Simulation summary

Compound & Symmetry & Case & Theory & Cell volume per atom [Å3/atom] & experiment \\
\hline
Al2Se5 & I4/m & - & r2SCAN & 25.2 & - \\
Na2Li2HfO4 & No. 12 & - & MACE-MPA-0 (machine-learned potential) & 12.4 & - \\
MoCuZn & No. 99 & - & PET-OMAD-S (machine-learned potential) & 13.4 & - \\
Mo2Si & No. 140 & - & optPBE-vdW & 14.8 & - \\
AlB3P2As2 & No. 156 & - & HSE06 & 14.5 & - \\
SO2 & No. 19 & P = 8 GPa & vdW-DF-C09 & 11.9 & SO2 (Aea2) at ambient pressure: volume = 18.45 Å³/atom (143 K, diffraction) \\
ordered Mg0.75Hg0.25O & No. 47 & - & LDA & 10.5 & - \\
Al2In2BiAsSb2 & No. 42 & - & PBEsol & 30.7 & - \\